Computed values

Ag<sub>2</sub>Pt<sub>5</sub>Cu (I4/mmm); r2SCAN+SOC; theoretical bandgap energy: 0.00 eV
Nb<sub>5</sub>Fe (P4/mmm), (001)-plane biaxial strain: -0.8%; HISS; theoretical bandgap energy: 0.00 eV
MgY<sub>2</sub>Cu (P4/mmm); OFR2; theoretical bandgap energy: 0.00 eV
ZrS (P-62m); DFT-LDA; theoretical bandgap energy: 0.00 eV [experiment: ZrS (NaCl type, Fm-3m): band gap = 0 eV (a metal, no gap)]
AgAlSnS4 (I-4), on the lattice of AgAlSnSe4; DSH; theoretical bandgap energy: 3.15 eV
Y<sub>2</sub>SnN<sub>2</sub> (I4/mmm); OFR2; theoretical bandgap energy: 0.00 eV
CaAl (Cmcm); HSE; theoretical bandgap energy: 0.00 eV
CuNb<sub>2</sub>O<sub>6</sub> (P-1); HSE (remark: not the ground state); theoretical bandgap energy: 3.39 eV [experiment: CuNb2O6 (phase not stated): band gap = 1.9 eV (powder, p-type, solution combustion synthesis, calcined at 600 C)]
BaIr2Cu (Cm); r2SCAN+rVV10; theoretical bandgap energy: 0.00 eV
LaMoN<sub>3</sub> (Pmc2<sub>1</sub>), +0.8% uniaxial strain parallel to [010]; HSE; theoretical bandgap energy: 1.66 eV
LiZnAs (Cmc2<sub>1</sub>); r2SCAN+D3(BJ)-ATM; theoretical bandgap energy: 1.16 eV [experiment: LiZnAs (F-43m): band gap = 1.51 eV (300 K, optical absorption edge)]
TiSi<sub>4</sub>C<sub>5</sub> (P3m1); RS-DDH; theoretical bandgap energy: 1.65 eV
ZrSn<sub>2</sub>S<sub>2</sub>Se<sub>4</sub> (P3m1), +2.4% uniaxial strain parallel to [0001]; r2SCAN+D3(BJ); theoretical bandgap energy: 0.82 eV
Cs2PbSe2O8 (R-3m), on the lattice of Rb2PbSe2O8; HSE; theoretical bandgap energy: 5.25 eV
AgAlO2 (Pna21), +1.2% shear strain between [001] and [010]; HSE; theoretical bandgap energy: 2.39 eV [experiment: AgAlO2 (Pna21): optical gap = 2.95 eV (at an unstated temperature, on a powder)]
IrNiIn<sub>4</sub> (P4/mmm), lattice fixed to that of IrNiSn<sub>4</sub>; HSE; theoretical bandgap energy: 0.00 eV
MgZnCd5Te7 (Cm); vdW-DF2; theoretical bandgap energy: 0.40 eV
δ′-NbN, +0.75% uniaxial strain parallel to [1-100]; GGA-PBEsol; theoretical bandgap energy: 0.00 eV [experiment: unstrained NbN (Fm-3m): band gap = 0 eV (a metal, no gap)]
ordered MoS<sub>0.5</sub>Se<sub>0.5</sub>Te (R3m), (0001)-plane biaxial strain: +2.4%; HSE; theoretical bandgap energy: 0.46 eV
YCuTe<sub>2</sub> (P-3m1); WC; theoretical bandgap energy: 0.00 eV [experiment: band gap = 0.6 eV (low-temperature trigonal, ceramic)]
BaSrAuAs (F-43m); WC; theoretical bandgap energy: 0.48 eV
ScNi<sub>4</sub>Al (Cmmm); HSE12s; theoretical bandgap energy: 0.00 eV
TiMnRhGe (F-43m), -1.6% biaxial strain in the (001) plane; HISS; theoretical bandgap energy: 1.20 eV
W2Pt (I4/mcm); revTPSS; theoretical bandgap energy: 0.00 eV